DFT results

| compound | symmetry | case | theory | remark | volume [Å³/atom] | experimental value |
|---|---|---|---|---|---|---|
| NbRh | P4/mmm | - | optB88-vdW | - | 15.8 | volume 15.38 Å³/atom (diffraction) |
| hexagonal LaBr3 | - | - | DFT-PBE | - | 32.3 | volume 30.98 Å³/atom (diffraction) |
| fluorite-type CoSi2 | - | - | PET-OMAD-S (machine-learned potential) | - | 12.5 | volume 12.87 Å³/atom (diffraction) |
| Ca2PI | R-3m | at 2 GPa | optB88-vdW | - | 27.9 | Ca2PI (R-3m) at ambient pressure: volume 29.75 Å³/atom (diffraction) |
| RbO3Cl | R3m | - | MACE-MPA-0 (machine-learned potential) | doubtful: it relaxed to a cell whose proportions differ from the given one's by over 8% | 19.9 | volume 17.51 Å³/atom (diffraction) |
| K2CuP | Cmcm | - | DFT (LDA) | - | 23.8 | - |
| B2 RuHf | Pm-3m | - | PBEsol+SOC | - | 16.4 | volume 16.90 Å³/atom (diffraction) |
| SbAl | Pmmn | - | PBE+rVV10L | - | 24.1 | SbAl (F-43m): volume 28.86 Å³/atom (diffraction) |